First-principles data

Q: What does SevenNet-l3i5+D3(BJ) (machine-learned potential) give for Ba2YSbO6 (R-3)?
A: The cell volume per atom is 15.2 Å³/atom.

Q: What does BLYP give for magnesium molybdenum oxide (MgMo2O4) (Fd-3m)?
A: The cell volume per atom is 11.7 Å³/atom.

Task: estimate the DFT-PBEsol result for silver strontium antimonide (Ag4SrSb2) (R-3m).
Answer: cell volume per atom 22.5 Å³/atom
In experiments on it, the volume is 23.19 Å³/atom (295 K, diffraction).

Task: estimate the SevenNet-l3i5 (machine-learned potential) result for Li5PS (P4/mmm).
Answer: cell volume per atom 14.3 Å³/atom

Q: What does HISS give for Gd5ScTeO12 (P1)?
A: The cell volume per atom is 13.7 Å³/atom.

Task: estimate the r2SCAN+D3(BJ)-ATM result for La3BiS3 (C2/m).
Answer: cell volume per atom 33.8 Å³/atom

Task: estimate the r2SCAN+rVV10 result for Y2Ni2In (Immm).
Answer: cell volume per atom 19.7 Å³/atom

Q: What does GAM give for titanium tantalum gallium carbide (TiTaGaC) (P-3m1) (under biaxial strain of +3% in the (0001) plane)?
A: The cell volume per atom is 14.4 Å³/atom.

Q: What does hybrid DFT (HSE06) give for ThCr2Si2-type SrCo2Si2 (under biaxial strain of +1% in the (001) plane)?
A: The cell volume per atom is 16.4 Å³/atom.

Q: What does BEEF-vdW give for BaMn2Bi2 intermetallic (I4/mmm)?
A: The cell volume per atom is 30.4 Å³/atom.

Task: estimate the MS-PBEl result for RbClF (I4/mmm).
Answer: cell volume per atom 27.3 Å³/atom

Q: What does r2SCAN+rVV10 give for Fr2MnCdBrCl5 (Cm)?
A: The cell volume per atom is 30.1 Å³/atom.

Task: estimate the DFT (r2SCAN) result for arsenopyrite iron arsenic sulfide (at a pressure of 3 GPa).
Answer: cell volume per atom 14.0 Å³/atom
When FeAsS (P21/c) at ambient pressure is measured, the volume is 14.62 Å³/atom (diffraction).

Q: What does hybrid DFT (HSE06) give for AlTaO4 (C2/c) (remark: doubtful)?
A: The cell volume per atom is 9.5 Å³/atom.
In experiments on AlTaO4 (C2/m), the volume is 11.73 Å³/atom (diffraction).

Q: What does DFT (r2SCAN) give for rhombohedral BTO (under biaxial strain of +3% in the (10-10) plane)?
A: The cell volume per atom is 13.6 Å³/atom.
Measurements on unstrained BaTiO3 (R3m) find a volume of 12.83 Å³/atom (diffraction).

Q: What does DFT (r2SCAN) give for manganese iron fluoride (MnFeF6) (R-3) (remark: not the ground state)?
A: The cell volume per atom is 13.0 Å³/atom.

Q: What does DFT (r2SCAN) give for Ru2RhAl3 intermetallic (Cmmm)?
A: The cell volume per atom is 13.2 Å³/atom.

Task: estimate the DFT (r2SCAN) result for Hf2Nb2In intermetallic (I4/mmm).
Answer: cell volume per atom 20.3 Å³/atom

Q: What does DFT (LDA) give for YNi2Si2 (I4/mmm) (-1% biaxial strain in the (110) plane)?
A: The cell volume per atom is 13.9 Å³/atom.
Measurements on unstrained YNi2Si2 (I4/mmm) find a volume of 14.97 Å³/atom (diffraction).

Task: estimate the DFT-PBEsol result for magnesium nickel palladium antimonide (Mg3Ni4Pd2Sb3) (Imm2).
Answer: cell volume per atom 15.1 Å³/atom

Q: What does hybrid DFT (HSE06) give for In4AlAsSb4 (R3m)?
A: The cell volume per atom is 32.5 Å³/atom.

Q: What does hybrid DFT (HSE06) give for SrBa2PbTeSe3 (Pm)?
A: The cell volume per atom is 34.9 Å³/atom.

Q: What does DFT (r2SCAN) give for Cu2ZnSnSeTe3 (Cm) (+1% biaxial strain in the (001) plane)?
A: The cell volume per atom is 27.4 Å³/atom.

Q: What does BLYP give for Hf2Zr2Al3 intermetallic (P6/mmm)?
A: The cell volume per atom is 20.3 Å³/atom.

Task: estimate the optPBE-vdW result for iron germanide (Fe5Ge) (P-3m1).
Answer: cell volume per atom 11.8 Å³/atom

Q: What does hybrid DFT (HSE06) give for Mo3Au2 (I4/mmm)?
A: The cell volume per atom is 16.3 Å³/atom.

Task: estimate the PET-OMAD-S (machine-learned potential) result for SnSi5 (Cmc21).
Answer: cell volume per atom 23.5 Å³/atom

Task: estimate the DFT-PBEsol result for Cu2GaBTe4 (I-4) (+1% strain applied along the [100] axis).
Answer: cell volume per atom 23.9 Å³/atom

Q: What does hybrid DFT (HSE06) give for Mn3N (P6322) (remark: not the ground state; doubtful)?
A: The cell volume per atom is 14.1 Å³/atom.

Q: What does SevenNet-0 (machine-learned potential) give for Sr2CaAl intermetallic (P4mm) (remark: doubtful: it relaxed to a cell whose proportions differ from the given one's by over 8%)?
A: The cell volume per atom is 40.0 Å³/atom.

Q: What does DFT-PBEsol give for cadmium titanium tungsten oxide (CdTiWO6) (P312)?
A: The cell volume per atom is 12.0 Å³/atom.

Task: estimate the HSEsol result for MgScZr intermetallic (I4mm).
Answer: cell volume per atom 23.0 Å³/atom